Calculated properties

compound  space group  case  functional  remark  result  observed
ordered AlSe0.625S0.375  P3m1  -  PET-OMat-S+D3(BJ) (machine-learned potential)  -  bulk modulus 31 GPa  -
Sn5SSeTe3  I4mm  +3% (110) biaxial strain  DFT (PBE)  -  a-axis lattice constant 4.489 Å; cell parameter along the c axis 32.31 Å; density ρ 5.550 g cm⁻³; nearest-neighbor distance averaged over all atoms 2.910 Å; shortest Se–neighbor distance in the first coordination shell 2.782 Å; maximum distance from Se to its first-shell neighbors 3.547 Å  -
3C-silicon carbide  F-43m  -  SevenNet-l3i5 (machine-learned potential)  -  Vickers hardness H_V from an empirical formula 18.85 GPa; longitudinal sound velocity v_l (polycrystalline) 10.70 km/s; S-wave velocity of the polycrystalline material 6.277 km/s; Debye temperature derived from elastic moduli 945.9 K  Vickers hardness 34 GPa, longitudinal speed of sound 11.2 km/s (cubic), Debye temperature 1200 K (3C, 300 K); SiC (phase not stated): transverse speed of sound 7750 m/s (ceramic, ultrasonic pulse-echo)
CoCs2O2  I4/mmm  -  PET-OMat-S (machine-learned potential)  -  mean atomic volume 27.9 Å³ per atom  -
Ni2Cu5  R-3m  -2.4% biaxial strain in the (0001) plane  DFT (r2SCAN)  -  density of electronic states g(E) within roughly 0.2 eV on either side of the Fermi level 0.477 states/eV per atom  -
NiPd2PtSi4  Pm  -  DFT (PBE)  -  a-axis lattice constant 5.519 Å; lattice constant b 3.506 Å; cell parameter along the c axis 5.980 Å; density ρ 8.308 g cm⁻³; nearest-neighbor distance averaged over all atoms 2.395 Å; β (conventional cell) 90.27 °  -
Pb2SbAuTe5  P3m1  -  optB88-vdW  doubtful: it includes the strain energy of another functional's geometry  E_form -0.11 eV atom⁻¹  -
GeC5Si2  Cm  -  DFT (r2SCAN)  -  shortest C–neighbor distance in the first coordination shell 1.577 Å; maximum distance from C to its first-shell neighbors 2.013 Å  -